Computed values

When LiCdF₄ (space group P-1) is calculated with DFT-HSE06, the largest unsigned sphere-projected magnetic moment among fluorine sites is 0.48 μ_B. When CuCoF6 (space group P-1) is calculated with DFT-HSE06, the largest unsigned sphere-projected magnetic moment among cobalt sites is 3.18 μ_B and the largest unsigned sphere-projected magnetic moment among copper sites is 1.29 μ_B. We ran DFT-HSE06 on CsK₂TiBr₆ (space group P1) and found that its largest unsigned sphere-projected magnetic moment among titanium sites is 0.88 μ_B. We ran DFT-HSE06 on CsPbCrCl6 (space group P312) and found that its largest unsigned sphere-projected magnetic moment among chromium sites is 2.77 μ_B. We ran DFT-HSE06 on Ni₃SnSe₄ (space group C2) and found that its largest unsigned sphere-projected magnetic moment among nickel sites is 1.12 μ_B. When Rb₆Mn₃Cl₁₄ (space group P3) is calculated with DFT-HSE06, the largest unsigned sphere-projected magnetic moment among manganese sites is 4.32 μ_B. When PdIrSe6 (space group P-1) is calculated with DFT-HSE06, the largest unsigned sphere-projected magnetic moment among selenium sites is 0.20 μ_B. We ran DFT-HSE06 on Ca₂B₈O₁₅ (space group P-1) and found that its largest unsigned sphere-projected magnetic moment among oxygen sites is 0.55 μ_B. When SrMn₃O₆ (space group Cc) is calculated with DFT-HSE06, the largest unsigned sphere-projected magnetic moment among manganese sites is 3.34 μ_B. We ran DFT-HSE06 on AgInF₅ (space group Immm) and found that its largest unsigned sphere-projected magnetic moment among silver sites is 0.63 μ_B. We ran DFT-HSE06 on Tl₃V₂Cl₇ (space group Cmmm) and found that its largest unsigned sphere-projected magnetic moment among vanadium sites is 2.46 μ_B. When CuFe₂Cl₆ (space group Cc) is calculated with DFT-HSE06, the largest unsigned sphere-projected magnetic moment among iron sites is 3.50 μ_B, the largest unsigned sphere-projected magnetic moment among copper sites is 0.62 μ_B and the largest unsigned sphere-projected magnetic moment among chlorine sites is 0.11 μ_B. When CsFe₂Br₈ (space group C2/m) is calculated with DFT-HSE06, the largest unsigned sphere-projected magnetic moment among iron sites is 3.87 μ_B and the largest unsigned sphere-projected magnetic moment among bromine sites is 0.15 μ_B. We ran DFT-HSE06 on Cr2PaTiO8 (space group I-4m2) and found that its largest unsigned sphere-projected magnetic moment among chromium sites is 2.25 μ_B. We ran DFT-HSE06 on Li₂MnP₂O₇ (space group P2₁/c) and found that its largest unsigned sphere-projected magnetic moment among manganese sites is 4.28 μ_B. When GaRh₃O₆ (space group P2/m) is calculated with DFT-HSE06, the largest unsigned sphere-projected magnetic moment among rhodium sites is 0.53 μ_B. We ran DFT-HSE06 on TlSrLaCuO₅ (space group P4mm) and found that its largest unsigned sphere-projected magnetic moment among copper sites is 0.67 μ_B. When Na₂Ni(CO₃)(PO₄) (space group P1) is calculated with DFT-HSE06, the largest unsigned sphere-projected magnetic moment among nickel sites is 1.26 μ_B and the largest unsigned sphere-projected magnetic moment among oxygen sites is 0.15 μ_B. We ran DFT-HSE06 on RbLaCuSe3 (space group Cmcm) and found that its largest unsigned sphere-projected magnetic moment among copper sites is 0.38 μ_B and its largest unsigned sphere-projected magnetic moment among selenium sites is 0.14 μ_B. When CuSeO₄ (copper selenate) (space group C222₁) is calculated with DFT-HSE06, the largest unsigned sphere-projected magnetic moment among copper sites is 0.78 μ_B. In experiments on CuSeO4 (Pnma), the ordered moment is 0.9 μB (for Cu, give or take 0.1, at 7.2 K, by neutron diffraction, on a powder). When Ba₅RhBr₅ (space group C2/m) is calculated with DFT-HSE06, the largest unsigned sphere-projected magnetic moment among rhodium sites is 0.26 μ_B. We ran DFT-HSE06 on ZnMn₂F₆ (space group P4₂/mnm) and found that its largest unsigned sphere-projected magnetic moment among manganese sites is 4.27 μ_B. When Ta₁₂O₂₉(PO₄) (space group C2) is calculated with DFT-HSE06, the largest unsigned sphere-projected magnetic moment among oxygen sites is 0.44 μ_B. We ran DFT-HSE06 on Y₂ScTe₄ (space group C2/m) and found that its largest unsigned sphere-projected magnetic moment among scandium sites is 0.43 μ_B.